DFT results

Bi1 Cs1 Ge1 S4 in P2<sub>1</sub>/c, #14 by HSEsol -> a-axis lattice constant 6.569 Å, unit cell dimension b 6.844 Å, unit-cell parameter c 19.144 Å, β 112.52 deg
Pb3Bi2S6 in Cmcm by r2SCAN0 (remark: it relaxed far from the starting structure) -> a-axis lattice constant 4.096 Å, unit cell dimension b 13.476 Å, unit-cell parameter c 20.788 Å [expt.: a = 4.09, b = 13.58, c = 20.51 Å (diffraction, on the paper's own axes)]
sperrylite (platinum diarsenide) by vdW-DF3-opt2 -> a-axis lattice constant 6.029 Å [expt.: a = 5.968 Å (pyrite, 298 K, X-ray diffraction)]
Heusler Co<sub>2</sub>TiAl by vdW-DF-cx -> a-axis lattice constant 5.774 Å [expt.: a = 5.847 Å (L2_1 (Heusler))]